vdW-DF-cx gives TaPtSi (space group P-62m) a D(E) averaged from about 0.2 eV below to about 0.2 eV above EF of 0.574 states/eV per atom.
PBEsol predicts that TiNi₂Pt intermetallic (space group P4/mmm) ((001) plane strained biaxially by +3%) (remark: doubtful: the average over energy may be far from the value at the Fermi level itself, and can even change the other way) has a D(E) averaged from about 0.2 eV below to about 0.2 eV above EF of 0.597 states/eV per atom.
r2SCAN+SOC predicts that Ca₂PdAu₃In₂ intermetallic (space group P3m1) (under 4 GPa) has a D(E) averaged from about 0.2 eV below to about 0.2 eV above EF of 0.450 states/eV per atom.
HSE06 predicts that yttrium tin carbide (Y₂SnC) (space group P6₃/mmc) has a D(E) averaged from about 0.2 eV below to about 0.2 eV above EF of 0.271 states/eV per atom, a Hill shear modulus of 58.72 GPa, a VRH-averaged elastic modulus E of 143.1 GPa, an elastic stiffness constant C11 of 164.7 GPa, an elastic stiffness constant C12 of 49.12 GPa and an elastic stiffness constant C13 of 38.35 GPa.
In the lab, CeAu2Si2 (I4/mmm) shows an ordered moment of 1.29 μB (for Ce, 5 K, ordered moment of the A-type antiferromagnet). OFR2 gives cerium gold silicide (CeAu₂Si₂) (space group I4/mmm) a D(E) averaged from about 0.2 eV below to about 0.2 eV above EF of 1.047 states/eV per atom, a spin polarization P close to the Fermi level of 70.98 % and a maximum atom-resolved spin moment of 0.824 μB.
r2SCAN+rVV10 gives W (space group Fd3̄m) a D(E) averaged from about 0.2 eV below to about 0.2 eV above EF of 1.377 states/eV per atom.
TASK gives Ge₃Sn₄C₃ (space group R3m) a D(E) averaged from about 0.2 eV below to about 0.2 eV above EF of 0.274 states/eV per atom.
AM05 predicts that CoNi₂Al intermetallic (space group P4/mmm) has a D(E) averaged from about 0.2 eV below to about 0.2 eV above EF of 1.133 states/eV per atom, a mean Fermi speed of 2.085 10⁵ m/s, a spin polarization P close to the Fermi level of -56.58 % and a maximum atom-resolved spin moment of 1.020 μB.
PBEsol gives FeNi6 (space group R-3m) a D(E) averaged from about 0.2 eV below to about 0.2 eV above EF of 1.411 states/eV per atom, a spin polarization P close to the Fermi level of -72.90 % and a maximum atom-resolved spin moment of 2.434 μB.
rMS-RPBEl gives WC-type ZrTe a D(E) averaged from about 0.2 eV below to about 0.2 eV above EF of 0.144 states/eV per atom.
r²SCAN predicts that Mo4TaN4 (space group I4/m) has a D(E) averaged from about 0.2 eV below to about 0.2 eV above EF of 0.287 states/eV per atom.
r2SCAN+rVV10 gives NiPd5Si3 (space group I-4m2) (-1% uniaxial strain along [100]) a D(E) averaged from about 0.2 eV below to about 0.2 eV above EF of 0.474 states/eV per atom, an E(ε) − E(0) of 0.845 meV/atom and a longitudinal stress in uniaxial tension (+) or compression (−) of -1.491 GPa.